At the r²SCAN level, FeCo2Sn (P4/mmm) (+1.6% biaxial strain in the (001) plane) shows a total magnetic moment per atom of 1.48 μB/atom. As measured, FeCo2Sn (Fm-3m) has a saturation moment per atom of 1.295 μB (film, 5 K, magnetometry). According to r²SCAN, the cobalt nickel silicide CoNiSi (P63/mmc) (at the lattice parameters of CoPdSi) has a total magnetic moment per atom of 0.39 μB/atom. According to GGA-PBEsol, Fe2AsTe (P63/mmc) has a total magnetic moment per atom of 0.52 μB/atom. According to r²SCAN, the barium iron platinum phosphide BaFePtP2 (F222) (under uniaxial strain of -4.5% in the [110] direction) has a total magnetic moment per atom of 0.00 μB/atom. At the r²SCAN level, the vanadium hafnium sulfide VHfS4 (I-4) shows a total magnetic moment per atom of 0.17 μB/atom. At the r²SCAN level, ZrNi4Sb (F-43m) (+1.2% biaxial strain in the (001) plane) shows a total magnetic moment per atom of 0.18 μB/atom. According to HSE, Lu4Sc2IrO12 (P1) has a total magnetic moment per atom of 0.16 μB/atom. At the GGA-PBEsol level, the manganese nitride Mn3N (P6322) (-1.6% equibiaxial strain in (10-10)) shows a total magnetic moment per atom of 0.60 μB/atom. At the HISS level, the cesium iridium sulfide Cs4IrS4 (C2/m) (remark: not the ground state) shows a total magnetic moment per atom of 0.33 μB/atom. According to MS-B86bl, the manganese iridium oxide MnIr3O8 (R-3m) (+2% strain along [11-20], no Poisson relaxation) has a total magnetic moment per atom of 0.19 μB/atom. According to LAK, intermetallic HfMn2Ga5 (I4/mmm) (spin-polarized, FM) has a total magnetic moment per atom of 0.78 μB/atom. According to AM05, intermetallic Mn2Fe3Pt5 (P4/mmm) (remark: not the ground state) has a total magnetic moment per atom of 1.79 μB/atom. At the GGA-PBEsol level, intermetallic PtFe4Ni3 (C2) (+4.5% strain along [100], no Poisson relaxation) shows a total magnetic moment per atom of 1.62 μB/atom. According to HSE, intermetallic FeGa4 (P4/mmm) has a total magnetic moment per atom of 0.49 μB/atom. According to SCAN+rVV10, TiTe3 (P4/mmm) (-1% biaxial strain in the (110) plane) has a total magnetic moment per atom of 0.52 μB/atom. At the optB88-vdW level, intermetallic Ta4Co3Ir3Al6 (C2) shows a total magnetic moment per atom of 0.15 μB/atom.